Calculated properties

| Compound | Symmetry | System | Method | Calculated E_gap [eV] | experimental value |
|---|---|---|---|---|---|
| LiScSeTe | P3m1 | - | MVS | 1.6 | - |
| moganite (silica) | - | - | DFT-HSE06 | 7.6 | SiO2 (amorphous, fused silica): band gap 8.9 eV |
| GeTe2 | P-3m1 | on the lattice of PtTe2 | HISS | 0.0 | GeTe2 (phase not stated): optical gap 0.82 eV (film, annealed at 100 °C, partly crystallised, Tauc plot) |
| CaHfSiO5 | C2/c | - | optB86b-vdW+U | 5.0 | - |
| Cd4S2TeSe | I-4m2 | - | DFT-HSE06 | 0.0 | - |
| Hf2Sn3S10 | P-3m1 | shear strain of +5.4% between the [11-20] and [0001] directions | DD-r2SCANH+SOC | 2.2 | - |
| HgMg3Te2Se2 | Amm2 | - | DFT-HSE06 | 1.7 | - |
| MgZn2Te3 | P-4m2 | - | HISS+SOC | 2.5 | - |
| cadmium sulfide (CdS) | P42/mnm | -3.6% [110] uniaxial strain, lateral dimensions fixed | DFT (LDA) | 1.0 | unstrained CdS (hexagonal, P63mc): band gap 2.42 eV |
| Ca3Sn2PbSe6 | C2/m | - | DFT-HSE06 | 0.3 | - |
| LaRu2GeAs | I4mm | - | vdW-DF3-opt1 | 0.0 | - |
| SrInP | P3m1 | - | BLYP+D3 | 0.7 | - |
| Li3PTeSe3 | Cm | +1.5% biaxial strain in the (100) plane | DFT-HSE06 | 2.5 | - |
| AgGaSSe | C2/m | constrained to the InGaSSe lattice | DFT-HSE06 | 0.0 | AgGaSSe (alloy, I-42d): band gap 2.33 eV (nanostructure, UV-vis absorption edge extrapolation) |
| La4N2O3 | C2/m | - | DFT-HSE06 | 2.6 | - |
| TiNb | Fd-3m | - | MS0 | 0.0 | - |
| hexagonal gallium phosphide | - | +2.4% equibiaxial strain in (10-10) | SCAN0 | 2.7 | GaP (wurtzite, P63mc): band gap 2.13 eV (nanostructure, 4 K) |
| thallium hexafluoroarsenate (TlAsF6) | R-3m | constrained to the TlSbF6 lattice | DFT (LDA) | 4.2 | - |
| HfSSe | Pnma | - | GW (G0W0@r2SCAN) | 1.6 | - |
| HfSn2S5Se | Cm | uniaxial strain ε = -4.5% along [001] | HSE06+D3(BJ) | 1.4 | - |
| Mg2SeTe | R-3m | at 2 GPa | DFT (LDA) | 0.4 | - |
| Hf2ZrTiO8 | Imm2 | - | optPBE-vdW | 2.6 | - |
| Mo2S3Se | Imm2 | - | DFT-HSE06 | 0.0 | Mo2S3Se (alloy, P63/mmc): optical gap 1.79 eV (1 layer, photoluminescence) |
| Ga2AlNP2 | I-4m2 | +1.5% uniaxial strain along [001] | DFT-HSE06 | 1.4 | - |